First-principles data

Formula; Symmetry; System; Functional; Remark; Result; experiment
TaPtAl2; I4/mmm; -; PBEsol; -; "DOS near E_F (about ±0.2 eV) 0.564 states/eV per atom; Fermi-surface average of v_F 3.609 10⁵ m/s"; -
rutile-type ruthenium(IV) oxide; -; ε_[001] = +1%, uniaxial; r2SCAN; -; "DOS near E_F (about ±0.2 eV) 0.468 states/eV per atom; energy difference ΔE with respect to the unstrained lattice 1.378 meV/atom; longitudinal stress in uniaxial tension (+) or compression (−) 4.385 GPa"; -
Ta2N3; P-3m1; on the lattice of V2N3; PBE; -; DOS near E_F (about ±0.2 eV) 0.241 states/eV per atom; -
cubic MgAu4Sn; F-43m; -; PBE; -; DOS near E_F (about ±0.2 eV) 0.364 states/eV per atom; -
tetragonal Fe6CoPt; P4/mmm; (001) in-plane biaxial strain of +0.5%; PBEsol; -; "DOS near E_F (about ±0.2 eV) 0.631 states/eV per atom; degree of spin polarisation around E_F -38.83 %; maximum local spin moment 2.697 μ_B; energy difference ΔE with respect to the unstrained lattice 0.308 meV/atom; direction-averaged in-plane stress σ_ip (positive for tension) 0.961 GPa"; -
Ta2Nb4C3; P-3m1; -; LAK; doubtful; DOS near E_F (about ±0.2 eV) 0.241 states/eV per atom; -
antifluorite Mg2Sn; Fm-3m; -; LDA; -; "DOS near E_F (about ±0.2 eV) 0.076 states/eV per atom; arithmetic mean of the Voigt and Reuss shear moduli 30.81 GPa; modulus of elasticity (Hill average) 75.79 GPa; elastic tensor component C11 81.45 GPa; elastic tensor component C12 29.42 GPa; elastic tensor component C44 34.50 GPa"; shear modulus = 34.2 GPa (single crystal, isotropic average of measured single-crystal elastic constants), C11 = 82.4 GPa (300 K), C12 = 20.8 GPa (sound velocities), C44 = 36.6 GPa
VWS2Se2; P-6m2; -; PBE; -; "DOS near E_F (about ±0.2 eV) 0.186 states/eV per atom; degree of spin polarisation around E_F -10.67 %; maximum local spin moment 1.156 μ_B"; -
monoclinic Fe2CoNiB4; Pm; -; AM05; -; "DOS near E_F (about ±0.2 eV) 0.551 states/eV per atom; degree of spin polarisation around E_F -60.99 %; maximum local spin moment 0.678 μ_B"; -
orthorhombic Ru2PtNi; Pmmm; -; revTPSS; -; "DOS near E_F (about ±0.2 eV) 1.426 states/eV per atom; Fermi-surface average of v_F 2.971 10⁵ m/s"; -
trigonal WNbSe2Te2; P3m1; -; rev-vdW-DF2; -; DOS near E_F (about ±0.2 eV) 0.570 states/eV per atom; -
BiNbSe4; P-6m2; -; SCAN; -; DOS near E_F (about ±0.2 eV) 0.804 states/eV per atom; -
Heusler MnNi2Ge; Fm-3m; +1.5% uniaxial strain along [001]; optB88-vdW; -; "DOS near E_F (about ±0.2 eV) 0.688 states/eV per atom; Fermi-surface average of v_F 3.890 10⁵ m/s; degree of spin polarisation around E_F -26.22 %; maximum local spin moment 3.258 μ_B"; -
monoclinic LaZrAl8; C2/m; -; LDA; -; DOS near E_F (about ±0.2 eV) 0.550 states/eV per atom; -
tetragonal Mn2GaAl2Ge; P4mm; (001) in-plane biaxial strain of -1.6%; LDA; -; "DOS near E_F (about ±0.2 eV) 0.327 states/eV per atom; degree of spin polarisation around E_F -0.81 %; maximum local spin moment 2.229 μ_B"; -
B2 WMo; Pm-3m; -; LDA; -; "DOS near E_F (about ±0.2 eV) 0.533 states/eV per atom; total-energy difference E − E_Cmm2 -6.4 meV/atom"; -
orthorhombic PtNiSi2; Pmc21; -; PBEsol; -; DOS near E_F (about ±0.2 eV) 0.247 states/eV per atom; -
rhombohedral ordered HgS0.5Se0.5; R-3m; -; TPSS; -; "DOS near E_F (about ±0.2 eV) 0.459 states/eV per atom; Fermi-surface average of v_F 5.229 10⁵ m/s"; -
cubic Cs2AgCoF6; Fm-3m; -; TPSS; -; "DOS near E_F (about ±0.2 eV) 0.978 states/eV per atom; degree of spin polarisation around E_F -69.95 %; maximum local spin moment 2.826 μ_B"; -
rhombohedral ZrSiS4; R-3m; -; r2SCAN; -; DOS near E_F (about ±0.2 eV) 0.461 states/eV per atom; -
CsCl-type AuLi; Pm-3m; -; BLYP; -; "DOS near E_F (about ±0.2 eV) 0.219 states/eV per atom; arithmetic mean of the Voigt and Reuss shear moduli 12.49 GPa; modulus of elasticity (Hill average) 34.30 GPa; elastic tensor component C11 49.66 GPa; elastic tensor component C12 42.72 GPa; elastic tensor component C44 27.18 GPa"; -
hexagonal MoAsBr; P-6m2; -; TPSS; -; DOS near E_F (about ±0.2 eV) 0.891 states/eV per atom; -
Si4CSn3; Pm; -; LDA; doubtful: the k-mesh, or the interpolation on it, may be too coarse; DOS near E_F (about ±0.2 eV) 0.211 states/eV per atom; -
tetragonal KLaNb2O6; P4/mmm; -; r2SCAN; -; DOS near E_F (about ±0.2 eV) 0.277 states/eV per atom; -
hexagonal silicon carbide (SiC); P63/mmc; -; PBEsol; -; "DOS near E_F (about ±0.2 eV) 0.119 states/eV per atom; total-energy difference E − E_P63mc 707.0 meV/atom"; -
rhombohedral ordered GaTe0.5S0.5; R-3m; (10-10) in-plane biaxial strain of +1%; r2SCAN; -; "DOS near E_F (about ±0.2 eV) 0.431 states/eV per atom; Fermi-surface average of v_F 8.255 10⁵ m/s; energy difference ΔE with respect to the unstrained lattice 1.330 meV/atom; direction-averaged in-plane stress σ_ip (positive for tension) 0.884 GPa"; -
trigonal MoZr2N3; P-3m1; -; r2SCAN; -; DOS near E_F (about ±0.2 eV) 0.471 states/eV per atom; -
hexagonal CdSnTeSe; P-6m2; in the CdGeTeSe lattice; vdW-DF-C09; doubtful; DOS near E_F (about ±0.2 eV) 0.097 states/eV per atom; -
cubic iron (Fe); Fm-3m; -; PBEsol; doubtful; "DOS near E_F (about ±0.2 eV) 1.628 states/eV per atom; Fermi-surface average of v_F 3.744 10⁵ m/s; arithmetic mean of the Voigt and Reuss shear moduli 191.4 GPa; modulus of elasticity (Hill average) 478.5 GPa; elastic tensor component C11 472.1 GPa; elastic tensor component C12 242.8 GPa"; "Fe (Im-3m): Young's modulus = 212 GPa (polycrystal, 293 K, flexural resonance); Fe (α, bcc, Im-3m): shear modulus = 84 GPa"
Zn2SeTe; P-6m2; -; PBE; -; "DOS near E_F (about ±0.2 eV) 0.224 states/eV per atom; Fermi-surface average of v_F 5.109 10⁵ m/s"; -
WZrS4; -; isolated sheet, uniaxially strained in-plane by -0.5%, normal to a shortest lattice vector; PBEsol; -; DOS near E_F (about ±0.2 eV) 0.590 states/eV per atom; -
tetragonal LiFeP; P4/nmm; ε_[110] = +3%, uniaxial; LDA; -; DOS near E_F (about ±0.2 eV) 0.499 states/eV per atom; -